Simulation summary

## zincblende magnesium selenide, Fe_Mg, substituted fraction x = 1/27
r²SCAN results
remark: doubtful: it includes the strain energy of another functional's geometry
ΔE_sub: 2.80 eV

## hafnium molybdenum nitride (HfMoN2) (space group #187), (11-20) face, thickness t = 6.0 Å
PBE results
density of states within about 0.2 eV of the Fermi energy: 0.875 states/eV per atom

## ordered In0.5Ga0.5As0.5Sb0.5 (space group #160), Be_Ga, substituted fraction x = 1/7
WC results
density of states within about 0.4 eV of the Fermi energy: 0.131 states/eV per atom

## intermetallic Mn2ZnAl (space group #123), (110) face, thickness t = 7.7 Å
PBE results
density of states within about 0.2 eV of the Fermi energy: 0.837 states/eV per atom
spin polarization ratio near the Fermi energy: -27.87 %
maximum local spin moment: 3.061 μB

## intermetallic Ru2Ni3PtAl6 (space group #8)
r²SCAN results
enthalpy of formation: -0.80 eV atom⁻¹

## Zn2Te3O8 (space group C2/c)
HSE06@PBE results
theoretical electronic band gap: 4.83 eV
measured: band gap = 3.75 eV (single crystal, optical absorption)

## rutile stannic oxide (space group #136), Fe_Sn, substituted fraction x = 1/8
PBE results
lattice constant a: 4.797 angstrom
cell parameter along the c axis: 3.197 angstrom
average distance from the dopant site to its 6 nearest neighbors: 1.956 angstrom
relative variation of the volume per atom: -2.806 %

## CdSb (space group Pbca), (001) surface, 8.5 Å film
PBEsol results
theoretical electronic band gap: 0.72 eV
measured: bulk CdSb (orthorhombic, Pbca): band gap = 0.49 eV

## lanthanum titanium bismuth oxide (La2TiBiO6) (space group #146), Sn_Ti, substituted fraction x = 1/4
RPBE results
remark: doubtful: the moment doesn't fit the electron count, so bands are partly filled on this k-mesh
total spin magnetic moment of the cell: 2.986 μB
maximum local spin moment: 0.520 μB

## PTaC2, Sb_P (4-fold site) in a sheet, substituted fraction x = 1/8
PBE results
lattice constant a: 3.223 angstrom
vertical distance between the top and bottom atoms: 9.331 angstrom
average distance from the dopant site to its 4 nearest neighbors: 2.179 angstrom
per-atom area change ΔA/A0: 3.790 %

## ordered In0.4Ga0.4Al0.2As (space group #8), Hg_In (site 1 of 2), substituted fraction x = 1/6
RPBE results
remark: doubtful: it includes the strain energy of another functional's geometry
ΔE_sub: 0.94 eV

## Cd2Hg2S3Se (space group Pmm2)
Stillinger-Weber (force field) results
polycrystalline shear modulus in the Voigt-Reuss-Hill approximation: 30.13 GPa
aggregate Young's modulus Y (VRH): 77.68 GPa
ν (Hill average): 0.289
polycrystalline longitudinal elastic wave velocity vl: 3.960 km/s
transverse acoustic velocity vT in polycrystalline form: 2.157 km/s
elastic-constant Debye temperature TD: 242.8 K